Computed values

BeHg4Se5 (I-4); PBEsol; V/N 26.0 Å³ per atom
V4Al (#69), at the lattice parameters of Nb4Al; r2SCAN; mean nearest-neighbour (NN) spacing 2.733 Å; ⟨d_NN⟩ (V site, 14-fold coordination) 3.004 Å
ScAgGa (P-62m); HSE06; DOS near E_F (about ±0.2 eV) 0.201 states/eV per atom
U3As4 (I-43d); HSEsol; theoretical band gap 0.00 eV [lab value: band gap = 0 eV (Th3P4 type, metallic, no gap)]
ScSeCl7 (#1), at the lattice parameters of AlSeCl7; HSE06+D3(BJ); theoretical band gap 4.17 eV
ZrCo6Si6 (#191); PBEsol+SOC; DOS near E_F (about ±0.4 eV) 0.645 states/eV per atom
B2SbAs (#8); PBEsol (remark: doubtful); conduction-band effective mass 0.29 m_0
C8H5ClN4 (P-1), +1% biaxial strain in the (001) plane; CHGNet 0.3.0+D3(BJ) (machine-learned potential); V/N 11.2 Å³ per atom [lab value: unstrained C8H5ClN4 (P-1): volume = 11.48 Å³/atom (187 K, diffraction)]
Cd3Be2Se5 (#44); HSE06; theoretical band gap 2.20 eV
ordered Ba0.5Sr0.5PbTe2 (#10); PBEsol; lowest zone-centre optic mode frequency (negative when imaginary) 31.71 cm-1
RuRhCo2Al4 (I4/mmm); SevenNet-l3i5 (machine-learned potential); bulk modulus 202 GPa
FePt4Ni4 (#139); SOGGA; net magnetization 0.77 μ_B/atom
C16H6F4N2O2 (#14), at p = 6 GPa; LDA (remark: doubtful); directionally averaged hole effective mass (harmonic mean) 2.375 m_0
carbon ditelluride (#136); HSE06+D3; V/N 40.9 Å³ per atom
Zr5Se4 (#87), -2% uniaxial deformation along [110]; r2SCAN; length of lattice vector c 3.679 Å; ρ_calc 6.452 g/cm^3; mean nearest-neighbour (NN) spacing 2.775 Å; shortest Se–neighbor distance in the first coordination shell 2.753 Å; maximum distance from Se to its first-shell neighbors 2.878 Å; mean strain normal to the load axis 0.665 %
V2NiRh (#63), +3% uniaxial deformation along [100]; r2SCAN; DOS near E_F (about ±0.2 eV) 1.028 states/eV per atom; elastic strain energy 4.187 meV/atom; axial stress under uniaxial loading (tensile positive) 3.484 GPa
Al5SiTe4 (#87), at the lattice parameters of Sc5SiTe4; r2SCAN; DOS near E_F (about ±0.2 eV) 0.283 states/eV per atom
CaNi2Sb2 (#12); r²SCAN+rVV10; DOS near E_F (about ±0.2 eV) 0.463 states/eV per atom
ordered Mg0.75Hg0.25TiN2 (#1); r2SCAN; directionally averaged hole effective mass (harmonic mean) 0.764 m_0
RuNi2Pt2Pd (#107); PBEsol; net magnetization 0.17 μ_B/atom
SnV2S5Te (#156); rev-vdW-DF2; DOS near E_F (about ±0.2 eV) 0.488 states/eV per atom; spin polarization ratio near the Fermi energy -53.35 %; maximum local spin moment 0.704 μ_B
carbon diselenide (#136), at 3 GPa, initial structure P41212; HSE06+D3; theoretical band gap 1.93 eV
Co2NiPd (P4/nmm); PBEsol; net magnetization 1.10 μ_B/atom
La2Ir3PdSi4 (#115); PBEsol+U; V/N 17.5 Å³ per atom